crystal; space group; case; expt.; theory; remark; result
RuO4; C2/c; +1.5% uniaxial strain along [100]; -; rev-vdW-DF2; -; "photon energy at which the absorption coefficient reaches 10 μm⁻¹ 2.559 eV; reflectance R at λ = 589 nm 25.87 %; optical constant n at 589 nm 3.070; imaginary refractive index (589 nm) 0.000; optical constant n at 193 nm 1.780; imaginary refractive index (193 nm) 0.771"
Ca4TeSF4; Cmmm; -; -; PBEsol; -; "photon energy at which the absorption coefficient reaches 10 μm⁻¹ 3.117 eV; reflectance R at λ = 589 nm 16.90 %; optical constant n at 589 nm 2.396; imaginary refractive index (589 nm) 0.000; optical constant n at 193 nm 1.486; imaginary refractive index (193 nm) 1.549"
GeMg4O5; I4/mmm; -; -; mBJ; -; "photon energy at which the absorption coefficient reaches 10 μm⁻¹ 2.609 eV; optical constant n at 589 nm 2.065; imaginary refractive index (589 nm) 0.371; optical constant n at 193 nm 1.829; imaginary refractive index (193 nm) 0.312"
Al6PAs5; R3; on the lattice of Ga6PAs5; -; r²SCAN; -; "photon energy at which the absorption coefficient reaches 10 μm⁻¹ 3.363 eV; reflectance R at λ = 589 nm 26.99 %; optical constant n at 589 nm 3.163; imaginary refractive index (589 nm) 0.000; optical constant n at 193 nm 1.500; imaginary refractive index (193 nm) 2.895"
BaCu2SiTe4; I222; -; -; HSE06; -; "photon energy at which the absorption coefficient reaches 10 μm⁻¹ 2.573 eV; reflectance R at λ = 589 nm 26.86 %; optical constant n at 589 nm 3.147; imaginary refractive index (589 nm) 0.126; optical constant n at 193 nm 1.790; imaginary refractive index (193 nm) 2.161"
CrRuP; Pnma; -; -; r2SCANh; -; "photon energy at which the absorption coefficient reaches 10 μm⁻¹ 1.248 eV; reflectance R at λ = 589 nm 54.26 %; optical constant n at 589 nm 4.971; imaginary refractive index (589 nm) 2.796; optical constant n at 193 nm 1.955; imaginary refractive index (193 nm) 2.009"
Si3GeC6; Cm; -; -; r²SCAN; -; "photon energy at which the absorption coefficient reaches 10 μm⁻¹ 3.791 eV; reflectance R at λ = 589 nm 23.46 %; optical constant n at 589 nm 2.878; imaginary refractive index (589 nm) 0.025; optical constant n at 193 nm 3.687; imaginary refractive index (193 nm) 1.588"
ScHSSe; Cmc2_1; -; -; HSE06+D3(BJ); doubtful: the result may have an error that comes from the set-up or the analysis; "photon energy at which the absorption coefficient reaches 10 μm⁻¹ 3.081 eV; reflectance R at λ = 589 nm 18.67 %; optical constant n at 589 nm 2.522; imaginary refractive index (589 nm) 0.000; optical constant n at 193 nm 1.749; imaginary refractive index (193 nm) 1.404"
CsICl6; R-3; -1.5% equibiaxial strain in (0001); -; DD-RSH-CAM; -; "photon energy at which the absorption coefficient reaches 10 μm⁻¹ 4.480 eV; reflectance R at λ = 589 nm 12.41 %; optical constant n at 589 nm 2.088; imaginary refractive index (589 nm) 0.000; optical constant n at 193 nm 2.895; imaginary refractive index (193 nm) 0.881"
cubic inverse perovskite Ca3GeO; -; +2% equibiaxial strain in (001); -; HSE06; -; "photon energy at which the absorption coefficient reaches 10 μm⁻¹ 1.612 eV; reflectance R at λ = 589 nm 35.34 %; optical constant n at 589 nm 3.542; imaginary refractive index (589 nm) 1.131; optical constant n at 193 nm 0.885; imaginary refractive index (193 nm) 1.366"
CsPbI3; Cmcm; +0.8% equibiaxial strain in (001); unstrained CsPbI3 (phase not stated): refractive index 2.46 (at 435 nm); r²SCAN; -; "photon energy at which the absorption coefficient reaches 10 μm⁻¹ 3.008 eV; reflectance R at λ = 589 nm 16.87 %; optical constant n at 589 nm 2.394; imaginary refractive index (589 nm) 0.000; optical constant n at 193 nm 1.810; imaginary refractive index (193 nm) 0.614"
CaRuO4; I4_1/amd; -; -; r2SCANh; -; "photon energy at which the absorption coefficient reaches 10 μm⁻¹ 2.357 eV; reflectance R at λ = 589 nm 17.70 %; optical constant n at 589 nm 2.453; imaginary refractive index (589 nm) 0.004; optical constant n at 193 nm 2.223; imaginary refractive index (193 nm) 1.296"
Sr8SnPbO12; R-3; +2% uniaxial strain along [11-20], other dimensions held; -; HSE06; -; "photon energy at which the absorption coefficient reaches 10 μm⁻¹ 4.395 eV; reflectance R at λ = 589 nm 10.05 %; optical constant n at 589 nm 1.929; imaginary refractive index (589 nm) 0.000; optical constant n at 193 nm 2.352; imaginary refractive index (193 nm) 0.463"
Ca2SnZnO4; P2/m; at 16 GPa; -; HSE06; -; "photon energy at which the absorption coefficient reaches 10 μm⁻¹ 2.459 eV; reflectance R at λ = 589 nm 22.31 %; optical constant n at 589 nm 2.779; imaginary refractive index (589 nm) 0.169; optical constant n at 193 nm 2.616; imaginary refractive index (193 nm) 0.968"
ScAl4N5; Immm; -3.6% biaxial strain in the (001) plane; Al0.8Sc0.2N (wurtzite, P63mc): refractive index 2.124 (film, at 1550 nm, in the basal plane, prism coupling); MGGAC; -; "photon energy at which the absorption coefficient reaches 10 μm⁻¹ 4.666 eV; reflectance R at λ = 589 nm 16.12 %; optical constant n at 589 nm 2.341; imaginary refractive index (589 nm) 0.000; optical constant n at 193 nm 2.490; imaginary refractive index (193 nm) 0.597"
Ag6Si2O7; P2/c; uniaxial strain ε = +3% along [010]; -; HSE06; -; "photon energy at which the absorption coefficient reaches 10 μm⁻¹ 2.855 eV; reflectance R at λ = 589 nm 15.70 %; optical constant n at 589 nm 2.312; imaginary refractive index (589 nm) 0.046; optical constant n at 193 nm 2.030; imaginary refractive index (193 nm) 0.777"
Sc6TeO12; R-3; external pressure of 12 GPa; -; PBE0; -; "photon energy at which the absorption coefficient reaches 10 μm⁻¹ 7.289 eV; reflectance R at λ = 589 nm 10.43 %; optical constant n at 589 nm 1.954; imaginary refractive index (589 nm) 0.000; optical constant n at 193 nm 2.352; imaginary refractive index (193 nm) 0.001"
RhGeS; P21/c; on the lattice of RhSnS; -; HSE06; -; "photon energy at which the absorption coefficient reaches 10 μm⁻¹ 0.853 eV; reflectance R at λ = 589 nm 48.57 %; optical constant n at 589 nm 4.484; imaginary refractive index (589 nm) 2.192; optical constant n at 193 nm 1.233; imaginary refractive index (193 nm) 2.046"
LiBSe2; I-42d; -1.5% [001] uniaxial strain, lateral dimensions fixed; -; PBEsol; -; "photon energy at which the absorption coefficient reaches 10 μm⁻¹ 3.732 eV; reflectance R at λ = 589 nm 23.05 %; optical constant n at 589 nm 2.847; imaginary refractive index (589 nm) 0.000; optical constant n at 193 nm 2.257; imaginary refractive index (193 nm) 2.314"
CaTiPb2O6; F-43m; -; -; PBEsol; -; "photon energy at which the absorption coefficient reaches 10 μm⁻¹ 3.162 eV; reflectance R at λ = 589 nm 23.20 %; optical constant n at 589 nm 2.859; imaginary refractive index (589 nm) 0.000; optical constant n at 193 nm 2.018; imaginary refractive index (193 nm) 1.573"
Cs4BiAsO5; Cm; -; -; r²SCAN; -; "photon energy at which the absorption coefficient reaches 10 μm⁻¹ 3.078 eV; reflectance R at λ = 589 nm 10.54 %; optical constant n at 589 nm 1.962; imaginary refractive index (589 nm) 0.000; optical constant n at 193 nm 1.883; imaginary refractive index (193 nm) 0.745"
CaAgSb; Pnma; +1.5% equibiaxial strain in (001); -; HSE06; -; "photon energy at which the absorption coefficient reaches 10 μm⁻¹ 1.819 eV; reflectance R at λ = 589 nm 40.27 %; optical constant n at 589 nm 4.310; imaginary refractive index (589 nm) 0.814; optical constant n at 193 nm 1.144; imaginary refractive index (193 nm) 1.752"
Y2Se3; P-3m1; -; -; MN15-L; -; "photon energy at which the absorption coefficient reaches 10 μm⁻¹ 2.631 eV; reflectance R at λ = 589 nm 27.49 %; optical constant n at 589 nm 3.202; imaginary refractive index (589 nm) 0.082; optical constant n at 193 nm 1.984; imaginary refractive index (193 nm) 1.984"
CuCd2GaTe4; Pmn21; -; -; GW (G0W0@r2SCAN); -; "photon energy at which the absorption coefficient reaches 10 μm⁻¹ 2.300 eV; reflectance R at λ = 589 nm 28.21 %; optical constant n at 589 nm 3.233; optical constant n at 193 nm 1.761; imaginary refractive index (193 nm) 2.231"
Cs2CdSbH; P21/m; -; -; mBJ; -; "photon energy at which the absorption coefficient reaches 10 μm⁻¹ 2.365 eV; reflectance R at λ = 589 nm 23.01 %; optical constant n at 589 nm 2.844; imaginary refractive index (589 nm) 0.003; optical constant n at 193 nm 1.255; imaginary refractive index (193 nm) 1.392"
Zr2HfS2Se4; P3m1; +0.75% biaxial strain in the (0001) plane; -; rev-vdW-DF2; -; "photon energy at which the absorption coefficient reaches 10 μm⁻¹ 1.312 eV; reflectance R at λ = 589 nm 44.06 %; optical constant n at 589 nm 3.329; imaginary refractive index (589 nm) 2.250; optical constant n at 193 nm 1.685; imaginary refractive index (193 nm) 1.807"
CsCl-type SrTe; Pm-3m; external pressure of 2 GPa; SrTe (Fm-3m) at ambient pressure: refractive index 2.408 (at 589 nm); rMGGAC; -; "photon energy at which the absorption coefficient reaches 10 μm⁻¹ 2.471 eV; reflectance R at λ = 589 nm 24.28 %; optical constant n at 589 nm 2.943; imaginary refractive index (589 nm) 0.033; optical constant n at 193 nm 1.706; imaginary refractive index (193 nm) 2.062"
MgGeIn2O5; P3m1; -; -; HSE06; -; "photon energy at which the absorption coefficient reaches 10 μm⁻¹ 3.808 eV; reflectance R at λ = 589 nm 16.31 %; optical constant n at 589 nm 2.355; imaginary refractive index (589 nm) 0.000; optical constant n at 193 nm 2.126; imaginary refractive index (193 nm) 1.426"
Sr2SnO4; P4_2/ncm; uniaxial strain ε = +1% along [001]; -; PBEsol0; -; "photon energy at which the absorption coefficient reaches 10 μm⁻¹ 6.128 eV; reflectance R at λ = 589 nm 8.393 %; optical constant n at 589 nm 1.816; imaginary refractive index (589 nm) 0.000; optical constant n at 193 nm 2.166; imaginary refractive index (193 nm) 0.207"
BN; F-43m; sheared by +1.2% between the [110] and [001] axes; unstrained BN (cubic, F-43m): refractive index 2.12; PBEsol; -; "photon energy at which the absorption coefficient reaches 10 μm⁻¹ 8.769 eV; reflectance R at λ = 589 nm 13.98 %; optical constant n at 589 nm 2.195; imaginary refractive index (589 nm) 0.000; optical constant n at 193 nm 2.489; imaginary refractive index (193 nm) 0.000"
CaPbC2O6; R-3; -; -; PBEsol; -; "photon energy at which the absorption coefficient reaches 10 μm⁻¹ 4.223 eV; reflectance R at λ = 589 nm 10.76 %; optical constant n at 589 nm 1.977; imaginary refractive index (589 nm) 0.000; optical constant n at 193 nm 2.249; imaginary refractive index (193 nm) 0.892"
Sc3InO6; R3; -; -; TM; -; "photon energy at which the absorption coefficient reaches 10 μm⁻¹ 4.581 eV; reflectance R at λ = 589 nm 14.52 %; optical constant n at 589 nm 2.231; imaginary refractive index (589 nm) 0.000; optical constant n at 193 nm 2.291; imaginary refractive index (193 nm) 1.383"